Computed values

Compound  Symmetry  System  Functional  Remark  Result  experiment
intermetallic LuCo  P2<sub>1</sub>/m  -  SevenNet-l3i5 (machine-learned potential)  doubtful: it relaxed to a cell whose proportions differ from the given one's by over 8%  maximum phonon frequency at Γ (simulation cell) 183.7 cm^-1  -
Au2ZnGeS4  I-4, #82  -  PBEsol  -  maximum phonon frequency at Γ (simulation cell) 347.9 cm^-1  -
InSeS2  P1  -  PET-OMat-S+D3(BJ) (machine-learned potential)  -  maximum phonon frequency at Γ (simulation cell) 348.1 cm^-1  -
Ba<sub>4</sub>GeAs  P4/mmm  -  PET-MAD-S 1.6 (machine-learned potential)  -  maximum phonon frequency at Γ (simulation cell) 125.5 cm^-1  -
K<sub>2</sub>AuCl<sub>4</sub> (potassium gold chloride)  P4/mmm  -  HSEsol  -  maximum phonon frequency at Γ (simulation cell) 285.9 cm^-1  -
Ce<sub>4</sub>Mn<sub>4</sub>SiGe<sub>3</sub>  I4mm  -  PET-OMat-S (machine-learned potential)  -  maximum phonon frequency at Γ (simulation cell) 334.1 cm^-1; ΔH<sub>mix</sub> relative to CeMnSi (P4/nmm) and CeMnGe (P4/nmm) 1.79 meV atom⁻¹  -
Rh<sub>3</sub>P<sub>3</sub>I<sub>5</sub>Cl  P31m  -  r²SCAN+D3(BJ)  -  maximum phonon frequency at Γ (simulation cell) 475.0 cm^-1; ΔH<sub>mix</sub> relative to RhPCl<sub>2</sub> (P3m1) and RhPI<sub>2</sub> (P3m1) 12.10 meV atom⁻¹  -
intermetallic Y<sub>4</sub>Cu<sub>3</sub>AgSn<sub>2</sub>  Cm  -  SevenNet-0 (machine-learned potential)  -  maximum phonon frequency at Γ (simulation cell) 179.4 cm^-1  -
BaMnSO  P2<sub>1</sub>/m  biaxial ε<sub>∥</sub> = +1%, (010) plane  PBEsol  doubtful: it relaxed to a cell whose proportions differ from the given one's by over 8%  maximum phonon frequency at Γ (simulation cell) 625.6 cm^-1; largest atomic spin magnetic moment 3.460 Bohr magnetons; strain energy E<sub>s</sub> 1.828 meV atom⁻¹; ⟨σ<sub>∥</sub>⟩ (tension positive) 1.512 GPa  -
Pb<sub>2</sub>CdO<sub>2</sub>Cl<sub>2</sub>  C2/m  -  r²SCAN+rVV10  -  maximum phonon frequency at Γ (simulation cell) 478.0 cm^-1  -
SrLaZn<sub>2</sub>Si<sub>2</sub> (strontium lanthanum zinc silicide)  C2/m  -  PET-OMat-S (machine-learned potential)  -  maximum phonon frequency at Γ (simulation cell) 305.2 cm^-1  -
MnTe (manganese telluride)  Cmc2<sub>1</sub>  -  r2SCAN  -  maximum phonon frequency at Γ (simulation cell) 189.8 cm^-1; largest atomic spin magnetic moment 4.477 Bohr magnetons  MnTe (P63/mmc): ordered moment 4.35 μB (single crystal, for Mn, single-crystal neutron diffraction at 90 K)
Cs<sub>5</sub>RbCl<sub>2</sub>Br<sub>4</sub>  C2/m  -  r2SCAN  -  maximum phonon frequency at Γ (simulation cell) 118.2 cm^-1; ΔH<sub>mix</sub> relative to Cs<sub>3</sub>ClBr<sub>2</sub> (Immm) and Rb<sub>3</sub>ClBr<sub>2</sub> (Immm) 3.584 meV atom⁻¹  -
Sr4TiSnO8  C2/m  -  r²SCAN+D3(BJ)-ATM  -  maximum phonon frequency at Γ (simulation cell) 824.5 cm^-1  -
Pb<sub>2</sub>SeS<sub>3</sub>  Fmm2  -  PBEsol  -  maximum phonon frequency at Γ (simulation cell) 465.4 cm^-1  -
MgAu<sub>2</sub>S<sub>4</sub> (magnesium gold sulfide)  I4<sub>1</sub>/a  -  HSE06  -  maximum phonon frequency at Γ (simulation cell) 387.3 cm^-1  -
Zn2SnTe4  P-42m  -  AM05  -  maximum phonon frequency at Γ (simulation cell) 205.1 cm^-1  -
RbK2ScCl6  R-3  -  r2SCAN  -  maximum phonon frequency at Γ (simulation cell) 281.8 cm^-1; ΔH<sub>mix</sub> relative to K<sub>3</sub>ScCl<sub>6</sub> (R-3) and Rb<sub>3</sub>ScCl<sub>6</sub> (R-3) 8.916 meV atom⁻¹  -
Mg2TeS  Pm  -  r2SCAN  -  maximum phonon frequency at Γ (simulation cell) 346.0 cm^-1; ΔH<sub>mix</sub> relative to MgS (R3m) and MgTe (R3m) 36.93 meV atom⁻¹  -
intermetallic SrTiPt<sub>2</sub>  Cmmm  -  PET-OMat-S (machine-learned potential)  -  maximum phonon frequency at Γ (simulation cell) 235.3 cm^-1  -
Mo<sub>3</sub>WGe<sub>8</sub> (molybdenum tungsten germanide)  Immm  -  PET-OMAD-S (machine-learned potential)  -  maximum phonon frequency at Γ (simulation cell) 252.9 cm^-1; ΔH<sub>mix</sub> relative to WGe<sub>2</sub> (I4/mmm) and MoGe<sub>2</sub> (I4/mmm) -0.275 meV atom⁻¹  -
orthorhombic SrCuO<sub>2</sub>  -  -  SevenNet-0 (machine-learned potential)  -  maximum phonon frequency at Γ (simulation cell) 498.5 cm^-1  -
CdSe (cadmium selenide)  P4<sub>2</sub>/mnm  -  GAM  -  maximum phonon frequency at Γ (simulation cell) 170.8 cm^-1  -
LiCuGa<sub>2</sub>S<sub>4</sub> (lithium copper gallium sulfide)  I-42m  -  r2SCAN  -  maximum phonon frequency at Γ (simulation cell) 423.0 cm^-1  -